Computed values

## In2Ga2SSe3 [P3m1]
PBE+D3(BJ) results
cell length a: 3.851 angstrom
lattice parameter c: 16.26 angstrom
ρ_calc: 5.073 g/cm³
average nearest-neighbour interatomic distance: 2.535 angstrom

## TiZrSe4, sheet, on the lattice of HfZrSe4
DFT-PBEsol results
average nearest-neighbour interatomic distance: 2.596 angstrom
thickness between the outermost atoms: 3.070 angstrom
average distance from the Ti site to its 6 nearest neighbors: 2.582 angstrom

## ilmenite-type ZnTiO3
DFT-PBEsol results
ΔE_f: -2.5 eV per atom
measured: formation enthalpy = -309.1 kcal/mol, or -2.681 eV/atom (298 K)

## Pb2HfTiO6 [I4/m]
DFT-PBEsol results
average volume per atom: 13 Å³/atom

## IrPdGeSi [Pm], (100)-plane biaxial strain: -2.4%
DFT (LDA) results
density of electronic states g(E) within roughly 0.2 eV on either side of the Fermi level: 0.233 states/eV per atom
average of the two in-plane principal stresses (tension taken as positive): -7.480 GPa

## CuO [P42/mmc], +2.4% biaxial strain in the (001) plane
rSCAN results
density of electronic states g(E) within roughly 0.2 eV on either side of the Fermi level: 0.521 states/eV per atom
average electron speed at the Fermi level: 3.163 10⁵ m/s

## PdAuSn8 [C222], (010)-plane biaxial strain: -0.8%
rSCAN results
density of electronic states g(E) within roughly 0.2 eV on either side of the Fermi level: 0.367 states/eV per atom
average of the two in-plane principal stresses (tension taken as positive): -0.685 GPa

## Cd5S3SeTe [Imm2]
HSE06+D3(BJ) results
calculated bandgap energy: 1.4 eV

## GeSi2O6 [C222]
PET-MAD-S 1.6 (machine-learned potential) results
average volume per atom: 15 Å³/atom

## t-ZrO2, +3.6% [110] uniaxial strain
DFT (LDA) results
elastic strain energy: 18.92 meV atom⁻¹
uniaxial tensile stress (negative in compression): 15.61 GPa

## HfZrS4 [P21/m]
WC results
remark: doubtful: it includes the strain energy of another functional's geometry
ΔE_f: -1.7 eV per atom

## InAgO [Cmme]
DFT (LDA) results
calculated bandgap energy: 0.0 eV

## Al3SbAs2 [Imm2]
DFT (LDA) results
electron effective mass: 0.33 m₀

## Zn4S3Se [Pm]
DFT (LDA) results
directional harmonic mean hole mass ⟨1/m_h*⟩⁻¹: 0.351 m₀

## Li4NCl [R-3m], ε_biax = -3% in the (0001) plane, all other strains zero
DFT-PBE results
electron effective mass: 0.49 m₀

## AgCu2AuSn2 [I4mm], (100)-plane biaxial strain: -1%
DFT-PBE results
density of electronic states g(E) within roughly 0.2 eV on either side of the Fermi level: 0.338 states/eV per atom
elastic strain energy: 1.790 meV atom⁻¹
average of the two in-plane principal stresses (tension taken as positive): -1.459 GPa

## Ba2RuTaO6 [Fm-3m]
SevenNet-l3i5 (machine-learned potential) results
softest optical mode frequency at q = 0 (negative if unstable): 109.5 cm⁻¹

## PbSi5N8 [Pm]
PET-OMat-S (machine-learned potential) results
ΔE_f: -0.7 eV per atom

## CsCl-type CsI
GW (G0W0 from LDA) results
calculated bandgap energy: 5.6 eV
measured: band gap = 6.2 eV

## rock-salt MgO
DFT-PBE results
c44: 143.3 GPa
measured: C44 = 148 GPa (single crystal, 293 K, ultrasonic)

## TaWS4 [P-6m2], ε_biax = +3% in the (0001) plane, all other strains zero
r2SCAN+D3(BJ) results
average nearest-neighbour interatomic distance: 2.460 angstrom
shortest S–X distance (X in the first shell): 2.447 angstrom
longest S bond length in the first coordination shell: 2.473 angstrom

## InGaN2 [P3m1]
GW (G0W0 from PBE) results
calculated bandgap energy: 0.8 eV
measured: In0.5Ga0.5N (alloy, wurtzite, P63mc): band gap = 1.75 eV (film, 295 K, optical absorption)

## Cu2TlSe2 [I4/mmm], fixed Ag2TlSe2 cell
DFT-r2SCAN results
density of electronic states g(E) within roughly 0.2 eV on either side of the Fermi level: 0.673 states/eV per atom

## YSc2InN4 [Pmm2], -1% biaxial strain in the (001) plane
DFT-HSE06 results
calculated direct band gap: 1.758 eV

## SnPtSe4 [P-3m1]
PBE+D3(BJ) results
remark: doubtful: it relaxed to a cell whose proportions differ from the given one's by over 8%
ρλ figure of merit for c-axis transport: 71.76 10⁻¹⁶ Ω m²

## In3GaTe2S2 [P3m1], (0001)-plane biaxial strain: +1.5%
r2SCAN+D3(BJ) results
cell length a: 4.095 angstrom
lattice parameter c: 16.71 angstrom
ρ_calc: 5.021 g/cm³
average nearest-neighbour interatomic distance: 2.650 angstrom
shortest In–X distance (X in the first shell): 2.581 angstrom
longest In bond length in the first coordination shell: 2.793 angstrom

## CaMgNH [I41md], (100)-plane biaxial strain: +0.75%
PBE+D3(BJ) results
average volume per atom: 13 Å³/atom

## TaNb2W3C5 [Cm], (010)-plane biaxial strain: -2%
DFT-PBEsol results
calculated bandgap energy: 0.0 eV

## KLiSe2 [P63/mmc], fixed KLiS2 cell
DFT-PBEsol results
average nearest-neighbour interatomic distance: 2.715 angstrom
mean first-shell distance at the Se site: 2.454 angstrom

## CSi3O8 [Cmmm]
DFT-PBEsol results
remark: without LO-TO splitting
highest phonon wavenumber at q = 0 (without LO–TO splitting): 954 cm⁻¹

## Zr2Fe3Ga [P63/mmc]
SevenNet-l3i5 (machine-learned potential) results
average volume per atom: 15 Å³/atom

## Nb2AsP [Imm2], +3% [010] uniaxial strain
DFT-PBE results
density of electronic states g(E) within roughly 0.2 eV on either side of the Fermi level: 0.171 states/eV per atom